DFT results

When HfPd3 (P63/mmc) is measured, the volume is 15.57 Å³/atom (diffraction). At the PBE+D3 level, D024 HfPd3 [P63/mmc] shows a cell volume per atom of 15.6 Å3/atom.